BaSrCa2O2Te2 (P3m1), +3.6% biaxial strain in the (0001) plane | DFT-PBEsol | calculated smallest direct gap: 2.206 eV
2H-SnS2 (P-3m1), -1.6% biaxial strain in the (10-10) plane | r²SCANh | calculated smallest direct gap: 2.850 eV; vs experiment: unstrained SnS2 (CdI2 type (C6), P-3m1): smallest direct gap = 2.88 eV (direct transition, optical absorption)
Pb₆CdSe₇ (#139), (110) plane strained biaxially by +0.5% | ωB97X (remark: doubtful: the k-mesh, or the interpolation on it, may be too coarse) | calculated smallest direct gap: 7.705 eV
Al4SiC4 (P63mc), +1.5% biaxial strain in the (0001) plane | DFT (r2SCAN) | calculated smallest direct gap: 2.134 eV; vs experiment: unstrained Al4SiC4 (hexagonal wurtzite-type Al4SiC4, P63mc): smallest direct gap = 3.2 eV (phase modulated spectroscopic ellipsometry)
Al₃AsSb₂ (#156) | optB86b-vdW | calculated smallest direct gap: 0.392 eV
GaAl₂N₃ (#129), +2.4% biaxial (110) strain at constant perpendicular cell length | PBEsol+D3(BJ) | calculated smallest direct gap: 1.956 eV; vs experiment: GaAl2N3 (alloy, P63mc): band gap = 4.87 eV (film, optical transmittance and reflectance)
Li₂InGaSe₄ (#82), at 1.5 GPa | hybrid DFT (HSE06) | calculated smallest direct gap: 2.957 eV
Ba2Y2O5 (C2/m), -4.5% uniaxial strain along [100], other dimensions held | optB86b-vdW | calculated smallest direct gap: 2.903 eV